Computed values

HSE06 predicts that PbZrO4 (space group P2/c) has a calculated VBM–CBM gap of 3.29 eV.
r²SCAN gives the (11-20) surface of MnPd5 (space group P-62m) a γ_surf of 1.57 J/m2.
r²SCAN gives GaSc₂As (space group Cmcm, no. 63) a total magnetic moment per atom of 0.00 μB per atom.
r²SCAN predicts that AlGaFe (space group Pmmm, no. 47) has an atomic volume of 15.4 Å3/atom.
r²SCAN predicts that Th₂LaSi₆ (space group P6/mmm, no. 191) has a density of 6.85 g/cm3, a formation energy ΔEcp relative to the most competing phases of 16 meV atom⁻¹, a cohesion energy of 5.51 eV/atom and a density of states at the Fermi energy of 0.47 per eV per atom.
r2SCAN+U gives β′-lithium nickel phosphate a bulk modulus B of 134 GPa. In the lab, LiNiPO4 (Pnma) shows a bulk modulus of 94 GPa (powder, synchrotron XRD in a diamond anvil cell to 39.7 GPa).
r²SCAN predicts that YBiB₂O₆ (space group R3̄, no. 148) has a calculated VBM–CBM gap of 4.32 eV.
the RPA on a reaction (on r2SCAN's orbitals, with some energies from r2SCAN) predicts that Ni₄La₃Si₄ (space group Immm, no. 71) (remark: from its rivals) has an exothermicity of N₂ uptake (RPA) of 4.31 eV per molecule.
a fit to the RPA's screening (on r2SCAN's bands) predicts that boron trioxide-I has an inverse screening length of 1.47 Å⁻¹.
r²SCAN gives Co₂KSe₂ (space group I4/mmm, no. 139) a maximum local moment m_max of 2.06 μB, a volume magnetization μ0M of 0.00 T and an energy change from FM to the most stable non-FM ordering of -2 meV per magnetic atom. Experiment gives Co2KSe2 (I4/mmm) an ordered moment of 0.6 μB (for Co, give or take 0.1, at 3.5 K, by neutron diffraction, on a powder).
r2SCAN+rVV10 predicts that the (110) facet of ZrAsS (space group P4/nmm, no. 129) has a work function Φ of 4.00 eV.
r²SCAN gives V₂O₅P (space group I4₁/amd, no. 141) an atomic volume of 11.2 Å3/atom.
r²SCAN gives ZrAg₃Te₄ (space group P4̄3m, no. 215) a shear modulus of 4 GPa and a Young's modulus E of 10 GPa.
AFQMC on cohesion (with the RPA's size correction) predicts that rocksalt magnesium selenide has an E_coh (AFQMC) of 3.595 eV/atom and a correlation share of E_coh of 34 %. When MgSe (phase not stated) is measured, the cohesive energy is 662 kJ/mol (heats of formation).
r²SCAN gives the (231) facet of Ir₄Mn (space group I4/m, no. 87) a work function Φ of 4.84 eV.
r²SCAN predicts that Ba3(PSe4)(PO4) (space group P-1) has a density of 4.72 g/cm3, a formation energy ΔEcp relative to the most competing phases of -1 meV atom⁻¹ and a cohesion energy of 4.87 eV/atom.